Simulation summary

GGA-PBE predicts that monoclinic ZrO2(010) surface (10.4 Å thick) has an electron affinity of 1.5 eV. As measured, ZrO2 (phase not stated) has an electron affinity of 2.5 eV. GGA-PBEsol gives the (010) facet of diaspore (HAlO2) (5.7 Å thick) an electron affinity of 2.8 eV. r²SCAN gives monoclinic Al5GaSb6(010) surface (Cm, #8) (13.2 Å thick) an electron affinity of 4.1 eV. r²SCAN predicts that the (100) surface of InCl (Cmcm) (8.6 Å film) has an electron affinity of 3.3 eV. PBE+rVV10L gives trigonal ScInGa2O6(10-10) surface (P-3m1, #164) (8.6 Å thick) an electron affinity of 4.5 eV. HSE06@PBE predicts that beta-Si3N4(0001) surface (5.8 Å thick) has an electron affinity of 3.3 eV. Experimentally, Si3N4 (amorphous) has an electron affinity of 2.1 eV. GGA-PBE gives orthorhombic Mg2SnO4(010) surface (Pbam, #55) (4.9 Å thick) an electron affinity of 3.4 eV. HSE06@PBE gives a 2D form of monoclinic SnPtS4 (P2/m, #10) (2-layer stack) an electron affinity of 4.6 eV. PBE+D4 predicts that beta-Ga2O3(100) surface (17.9 Å thick) has an electron affinity of 4.8 eV. In the lab, it shows an electron affinity of 4 eV (single crystal, (100) face, photoemission spectroscopy). GGA-PBE predicts that the (11-20) surface of wurtzite AlAs (P63mc) (8.0 Å film) has an electron affinity of 3.8 eV. As measured, AlAs (zincblende, F-43m) has an electron affinity of 3.5 eV (298 K). HSE06+D3(BJ) predicts that a 2D form of rhombohedral Al2SeS (R3m, #160) (layer count 1) has an electron affinity of 3.7 eV. LDA gives a 2D form of SnSSe (remark: doubtful) an electron affinity of 5.6 eV. HSE predicts that trigonal MgZnO2(11-20) surface (P3m1, #156) (6.5 Å thick) has an electron affinity of 3.0 eV. LDA+U gives orthorhombic TiSiO4(100) surface (Cmmm, #65) (9.4 Å thick) an electron affinity of 6.9 eV. LDA gives a 2D form of 1T-SnSe2 (P-3m1, #164) (2-layer stack) an electron affinity of 5.5 eV. When SnSe2 (P-3m1) is measured, the electron affinity is 5.18 eV (n-type). revPBE predicts that the (100) surface of Ta2O5 (Pmmn) (9.7 Å film) has an electron affinity of 3.9 eV. In experiments on Ta2O5 (phase not stated), the electron affinity is 3.2 eV. HSE predicts that InSb(110) surface (11.4 Å thick) has an electron affinity of 3.7 eV. In the lab, the (110) surface of InSb (F-43m) shows an electron affinity of 4.59 eV (single crystal, (110) face, photoelectric threshold minus gap). GGA-PBE gives tetragonal YScN2(110) surface (P4/mmm, #123) (9.4 Å thick) an electron affinity of 3.0 eV. GGA-PBE gives trigonal Pb3SeTe2(11-20) surface (P-3m1, #164) (9.1 Å thick) an electron affinity of 3.8 eV. PBEsol+D3(BJ) predicts that α-LiAlO2(11-20) surface (R-3m, #166) (8.5 Å thick) has an electron affinity of 2.4 eV. PBEsol+D3(BJ) gives a 2D form of rhombohedral BiI3 (2-layer stack) an electron affinity of 4.0 eV. PBE+U gives the (010) surface of Mg2Zn3Te5 (R3m) (8.7 Å film) an electron affinity of 3.2 eV. GGA-PBE predicts that rhombohedral BaCO3(11-20) surface (R3m, #160) (8.1 Å thick) has an electron affinity of 1.2 eV. LDA gives a 2D form of hexagonal BN (P-6m2, #187) (3-layer stack) an electron affinity of 1.8 eV. As measured, BN (cubic, F-43m) has an electron affinity of -0.3 eV. GGA-PBEsol predicts that the (110) surface of cubic Cs3AlF6 (Fm-3m) (6.5 Å film) has an electron affinity of 1.3 eV. GGA-PBEsol gives the (001) surface of KF (Fm-3m) (10.6 Å film) an electron affinity of 0.7 eV. GGA-PBEsol gives a 2D form of As (biaxially strained in-plane by +2%) an electron affinity of 4.1 eV. GGA-PBE gives alpha-PbF2(010) surface (Pnma, #62) (5.8 Å thick) an electron affinity of 1.5 eV. PBEsol+D3 gives hexagonal InAlO3(10-10) surface (P63/mmc, #194) (8.5 Å thick) an electron affinity of 4.5 eV. PBE0@PBE predicts that zinc-blende SiC(110) surface (4.6 Å layer with hydrogen surface passivation) has an electron affinity of 1.8 eV. GGA-PBE gives the (11-20) surface of HgZnS2 (R3m) (7.9 Å film) an electron affinity of 4.1 eV. AM05 gives monoclinic Ge2Si3(001) surface (C2/m, #12) (16.0 Å layer with hydrogen surface passivation) an electron affinity of 3.6 eV.